Computed values

Crystal & Symmetry & System & Method & Remark & Result & measured \\
\hline
tetragonal zirconium(IV) oxide(100) slab & - & 5.4 Å thick layer & rigid-ion Morse (force field) & doubtful & specific surface energy 2.53 J m⁻² & ZrO2 (tetragonal, P42/nmc): mean surface energy = 0.9 J/m² (nanostructure, surface enthalpy, nanocrystalline samples, area from XRD crystallite size, oxide melt solution calorimetry) \\
ordered SnS₁.₅Se₀.₅ & Cm & - & LDA & - & harmonic mean of the directional hole effective masses 0.553 m_e & - \\
ScInAlN₃ & P3m1 & neutral V_Al, 24-atom supercell & r²SCAN & doubtful: the moment doesn't fit the electron count, so bands are partly filled on this k-mesh & total magnetic moment per cell 2.417 μ_B; largest atomic spin magnetic moment 0.413 μ_B & - \\
gallium monosulfide & R3m & freestanding sheet, number of layers: 4 & PBE+D3(BJ) & - & EA 3.98 eV & - \\
Ga₅AlAs₆ & P3m1 & - & GGA-PBE & - & calculated largest eigenvalue gap in the neighborhood of the Fermi level 0.319 eV; calculated gap between the highest occupied and lowest unoccupied levels 0.319 eV & - \\
eta2-AlCu & - & In_Al (next to 6 Al and 6 Cu), substituted fraction x = 1/15 & GGA-PBEsol & - & electronic DOS in a window of about ±0.4 eV centered on the Fermi energy 0.196 states/eV per atom & - \\
AlB2P2As & P3m1 & (11-20) surface, 8.3 Å film & r²SCAN & - & calculated band-gap energy 0.20 eV & - \\
HfSnO₄ & P2₁/c & - & GGA-PBE & - & unit-cell parameter a 5.832 Å; b lattice parameter 4.838 Å; cell length c 5.817 Å; calculated density 7.896 g/cm3; mean NN distance 2.086 Å; ∠(a, c) of the conventional cell 112.3 ° & - \\
CoAgCu2 & Pmm2 & - & MACE-MPA-0 (machine-learned potential) & - & bulk modulus K 125 GPa & - \\
HfSn₃Te₄S₄ & - & freestanding sheet & LDA & doubtful & workfunction 5.58 eV & - \\
SrRuO3 & Cmcm & - & GGA-PBE & - & electronic DOS in a window of about ±0.4 eV centered on the Fermi energy 0.664 states/eV per atom & - \\
TiTaC₂ & R-3m & Nb_Ta, substituted fraction x = 1/7 & rev-vdW-DF2 & - & electronic DOS in a window of about ±0.4 eV centered on the Fermi energy 0.296 states/eV per atom & - \\
LiBa3N & P63/mmc & neutral N vacancy, 30-atom cell & LDA & - & electronic DOS in a window of about ±0.4 eV centered on the Fermi energy 0.978 states/eV per atom & - \\
rhombohedral elemental bismuth(0001) slab & R-3m & 11.6 Å thick layer & PBEsol+SOC & - & electronic DOS in a window of about ±0.2 eV centered on the Fermi energy 0.230 states/eV per atom & - \\
Eu₃Zn₆As₅P & P31m & - & GGA-PBEsol & - & calculated density 6.790 g/cm3; mean NN distance 2.574 Å; unit-cell parameter a 7.179 Å; cell length c 6.869 Å; mean nearest-neighbour (NN) distance of phosphorus for a coordination number of 4 2.444 Å; mean nearest-neighbour (NN) distance of arsenic for a coordination number of 4 2.523 Å & - \\
Li₃PS₂Se₂(110) slab & Fmm2 & 11.6 Å thick layer & GGA-PBE & - & VBM depth below vacuum 5.93 eV & - \\
W2B & I4/mcm & - & LDA & - & electronic DOS in a window of about ±0.4 eV centered on the Fermi energy 0.547 states/eV per atom & - \\
ceria (ceric oxide) & Fm-3m & (111) face, 9.5 Å thick layer & PBE+D3(BJ) & - & VBM depth below vacuum 6.31 eV & CeO2 (Fm-3m): ionisation energy = 7.7 eV (film, (111) face, photoelectron spectroscopy) \\
MgCdS2 & P3m1 & (11-20) surface, 8.2 Å film & GGA-PBEsol & - & EA 3.70 eV & - \\
ordered In₀.₅Ga₀.₂₅Al₀.₂₅P(010) slab & Cm & 10.0 Å thick layer & r2SCAN+D4 & - & specific surface energy 0.93 J m⁻² & - \\
HfZrTiN₃ & Imm2 & - & GGA-PBEsol & - & volume 10.9 Å^3/atom & - \\
ordered Ga₀.₅Al₀.₅N & Pmn2₁ & - & PBE+D3(BJ) & doubtful: it includes the strain energy of another functional's geometry & heat of formation -1.06 eV atom⁻¹ & - \\
FeNiB₂(100) slab & Pmn2₁ & 9.2 Å thick layer & GGA-PBE & doubtful & workfunction 5.08 eV & - \\
zinc-blende GaN & F-43m & - & SevenNet-l3i5+D3(BJ) (machine-learned potential) & - & G_VRH 88.75 GPa; aggregate Young's modulus Y (VRH) 228.4 GPa; C11 242.2 GPa; C12 146.7 GPa; C44 134.2 GPa; VRH Poisson's ratio 0.287 & C11 = 285 GPa (4.7 K, picosecond acoustics); GaN (F-43m): Young's modulus = 293 GPa (film, Berkovich nanoindentation), C12 = 149 GPa (film, 515 nm, 295 K, surface Brillouin scattering), C44 = 157.7 GPa (film, 515 nm, 295 K, surface Brillouin scattering); GaN (P63mc): shear modulus = 123 GPa (isotropic average of measured elastic constants), Poisson's ratio = 0.18 (single crystal, 298 K) \\
diantimony tritelluride & - & neutral V_Sb in a sheet, 35-atom supercell, Te-rich conditions & SevenNet-0+D3(BJ) (machine-learned potential) & - & energy of formation 0.86 eV & - \\
wurtzite AlAs & P63mc & (11-20) surface, 6.0 Å film & PBE+D3(BJ)-ATM & - & VBM depth below vacuum 5.42 eV & AlAs (F-43m): ionisation energy = 6 eV \\
Li₁₆BC₁₅ & Fmm2 & - & r2SCAN+D3(BJ) & - & calculated largest eigenvalue gap in the neighborhood of the Fermi level 1.622 eV; calculated gap between the highest occupied and lowest unoccupied levels 1.547 eV & - \\
orthorhombic germanium(II) sulfide & - & freestanding sheet, number of layers: 4 & rSCAN & - & VBM depth below vacuum 5.15 eV & GeS (orthorhombic layered, Pnma): ionisation energy = 5.74 eV (XPS) \\
ScTaGa₂As₂(110) slab & F222 & 8.8 Å thick layer & GGA-PBEsol & - & specific surface energy 0.89 J m⁻² & - \\
TaNbC2 & P-6m2 & (11-20) surface, 4.5 Å film & PET-OMAD-S (machine-learned potential) & - & specific surface energy 2.58 J m⁻² & - \\
Ir₉Ag₂Cu & Pm & - & GGA-PBEsol & - & heat of formation 0.19 eV atom⁻¹ & - \\
MgPb₃I₈ & P2/m & freestanding sheet, number of layers: 2 & PBE+D3(BJ) & - & electron effective mass 0.28 m_e & - \\